Computed values

With LDA, we obtain for MgFeO2 (space group Pmmm) (+1% biaxial strain in the (001) plane) a volume of 9.2 Å³ per atom.
With LDA, we obtain for Si2CO6 (space group C2) (at 6 GPa) a volume of 9.4 Å³ per atom.
With SevenNet-l3i5+D3(BJ) (machine-learned potential), we obtain for Zn2HfSnO6 (space group R3, no. 146) (+0.5% uniaxial strain along [11-20]) a volume of 11.6 Å³ per atom.
With r2SCAN+rVV10, we obtain for monoclinic lanthanum orthotantalate (space group P2/c) (under uniaxial strain of +0.5% in the [001] direction) a volume of 13.7 Å³ per atom. In the lab, unstrained LaTaO4 (Cmc21) shows a volume of 13.72 Å³/atom (diffraction).
With rev-vdW-DF2, we obtain for KNaCl2 (space group P-3m1) (-0.75% biaxial strain in the (0001) plane) a volume of 26.0 Å³ per atom.
With PBEsol, we obtain for trigonal InSc$_2$N$_3$ (space group P$\bar{3}$m1) a volume of 11.6 Å³ per atom.
Calculations on monoclinic ordered Ge$_{0.5}$Si$_{2.5}$N$_4$ (space group Pm) (+3% equibiaxial strain in (010)) with PET-MAD-S 1.6 (machine-learned potential) yield a volume of 11.2 Å³ per atom.
With r2SCAN, we obtain for WZ aluminium arsenide a volume of 22.9 Å³ per atom. In experiments on AlAs (F-43m), the volume is 22.67 Å³/atom (diffraction).
With revPBE, we obtain for Pd4GeSi3 (space group Pm) a volume of 15.8 Å³ per atom.
With vdW-DF-cx, we obtain for orthorhombic HfSiCSn (space group Pmm2) a volume of 18.3 Å³ per atom.
Calculations on cubic BiTiPb$_2$O$_6$ (space group Fm$\bar{3}$m) with PBEsol yield a volume of 13.9 Å³ per atom.
With MACE-MPA-0 (machine-learned potential), we obtain for ScPb2TaO6 (space group Pmm2) (+2% uniaxial strain along [001]) a volume of 14.4 Å³ per atom.
With LDA, we obtain for hexagonal NbSSe (space group P$\bar{6}$m2) a volume of 19.7 Å³ per atom.
With SevenNet-l3i5 (machine-learned potential), we obtain for MgCr4S8 (space group R3m) (+3% uniaxial strain along [11-20]) (remark: doubtful) a volume of 18.7 Å³ per atom.
Calculations on CSi3 (space group P3m1) with TPSS yield a volume of 14.7 Å³ per atom.
With SevenNet-0 (machine-learned potential), we obtain for cubic gallium(III) antimonide (space group Pa$\bar{3}$) a volume of 27.2 Å³ per atom.
With MACE-MPA-0 (machine-learned potential), we obtain for orthorhombic Ti$_4$CN$_3$ (space group Cmmm) a volume of 9.6 Å³ per atom.
With r2SCAN, we obtain for AuInSn (space group Amm2) (+2% uniaxial strain along [001]) a volume of 24.6 Å³ per atom.
Calculations on CdIn2Se2Te2 (space group C2) (+3% uniaxial strain along [100]) with PBEsol+D3(BJ) yield a volume of 30.4 Å³ per atom.
With optB86b-vdW, we obtain for WMoS2Se2 (space group P-6m2) a volume of 19.2 Å³ per atom.
With PET-OMAD-S (machine-learned potential), we obtain for orthorhombic ordered In$_{0.4}$Ga$_{0.6}$P$_{0.4}$As$_{0.6}$ (space group Imm2) a volume of 23.7 Å³ per atom.
Calculations on B2 ruthenium monoaluminide with r2SCAN yield a volume of 13.3 Å³ per atom. When it is measured, the volume is 13.39 Å³/atom (diffraction).
With PBEsol, we obtain for monoclinic Nb$_4$Pb$_3$Ba$_3$S$_{16}$ (space group C2/m) a volume of 27.2 Å³ per atom.
Calculations on tetragonal Bi$_4$MnHfCa$_2$ (space group P$\bar{4}$m2) (-0.75% equibiaxial strain in (001)) with SevenNet-0 (machine-learned potential) yield a volume of 28.9 Å³ per atom.
Calculations on LiGaV2O7 (space group C2) with PBE+U yield a volume of 12.4 Å³ per atom.
With r2SCAN+D3(BJ), we obtain for cinnabar-type mercury monoxide a volume of 16.2 Å³ per atom. When HgO (Imm2) is measured, the volume is 16.13 Å³/atom (diffraction).
With r2SCAN, we obtain for InGaNSb (space group P3m1) a volume of 21.7 Å³ per atom.
With PBEsol, we obtain for monoclinic lithium indium double tungstate (space group C2/c) a volume of 11.5 Å³ per atom. Experimentally, it has a volume of 11.47 Å³/atom (293 K, diffraction).
With PBE, we obtain for tetragonal SnNiIn$_2$ (space group P4/mmm) a volume of 21.2 Å³ per atom.
Calculations on orthorhombic NbOTe (space group Cmmm) with PBE yield a volume of 18.9 Å³ per atom.
With PBEsol, we obtain for monoclinic Zn$_4$SnSSe$_4$ (space group C2/m) a volume of 19.4 Å³ per atom.
Calculations on AgInPt3O8 (space group R3m) with PW91 yield a volume of 13.3 Å³ per atom.